Within PBEsol, ordered Mg₀.₅Hg₀.₅O (R3̄m, #166) (P = 12 GPa) is found to have a volume of 12.0 Å³ per atom. Within r²SCAN+D3(BJ)-ATM, VNbMoP₃ (R3, #146) ((0001) plane strained biaxially by -0.8%) is found to have a volume of 14.3 Å³ per atom. Ti4S5Te3 (P3m1) was studied in LDA, where its volume equals 20.5 Å³ per atom. Within r2SCAN, rhombohedral potassium metaniobate (R3m, #160) (under uniaxial strain of +1.5% in the [112̄0] direction) is found to have a volume of 13.1 Å³ per atom. As measured, unstrained KNbO3 (P4mm) has a volume of 12.98 Å³/atom (diffraction). Within HSE06, Mg3Sc (P63/mmc) is found to have a volume of 22.9 Å³ per atom. Within PET-OMAD-S+D3(BJ) (machine-learned potential), ordered GaAs₀.₂Sb₀.₈ (Imm2, #44) is found to have a volume of 26.3 Å³ per atom. SrSn (Cmcm, #63) was studied in r²SCAN+D3(BJ), where its volume equals 34.3 Å³ per atom. Measurements on it find a volume of 33.92 Å³/atom (diffraction). Within PBEsol, Ge₃P₂As (C2/m, #12) is found to have a volume of 20.3 Å³ per atom. Within HSE06, MnFe2Al3 (P4/mmm) (at 4 GPa) is found to have a volume of 12.2 Å³ per atom. CsPS₂ (R3̄m, #166) was studied in vdW-DF-C09, where its volume equals 23.6 Å³ per atom. Within HSE06, InBiSe₂ (R3m, #160) is found to have a volume of 30.1 Å³ per atom. Within LDA, ordered ReS₀.₅Se₀.₅Te (P3m1, #156) is found to have a volume of 20.6 Å³ per atom. Fe₆Co₄NiPd (C2/m, #12) was studied in r2SCAN (remark: doubtful: it relaxed to a cell whose proportions differ from the given one's by over 8%), where its volume equals 11.9 Å³ per atom. CSi₃ (P6̄m2, #187) ((0001) plane strained biaxially by +1.5%) was studied in PET-OMat-S (machine-learned potential), where its volume equals 15.1 Å³ per atom. Within PBEsol, ordered In₀.₇₅Ga₀.₂₅As (P4̄m2, #115) ((110) plane strained biaxially by +1.5%) is found to have a volume of 27.1 Å³ per atom. ordered Cd₀.₇₅Zn₀.₂₅S₀.₅Te₀.₅ (P3m1, #156) (P = 3 GPa) was studied in PBEsol, where its volume equals 26.3 Å³ per atom. Ba₂CdCaSe₄ (P2/m, #10) was studied in AM05, where its volume equals 29.5 Å³ per atom. Within HSE06, Ga₅N₂As₃ (R3m, #160) is found to have a volume of 18.0 Å³ per atom. FeZn (Pm-3m) was studied in SevenNet-0 (machine-learned potential), where its volume equals 12.4 Å³ per atom. Fr₂CuAgTiS₄ (C222, #21) (under uniaxial strain of -1% in the [010] direction) was studied in r2SCAN, where its volume equals 27.4 Å³ per atom. Within HSE06, NbRuIrCo (Pmmm, #47) (P = 3 GPa) is found to have a volume of 13.4 Å³ per atom. ordered Sn₀.₈Ge₀.₂Te (I4, #79) was studied in r2SCAN, where its volume equals 31.7 Å³ per atom. D03 Cu₃Al was studied in r2SCAN, where its volume equals 12.1 Å³ per atom. Pd₇Ag (Fm3̄m, #225) was studied in HSE12s, where its volume equals 15.2 Å³ per atom.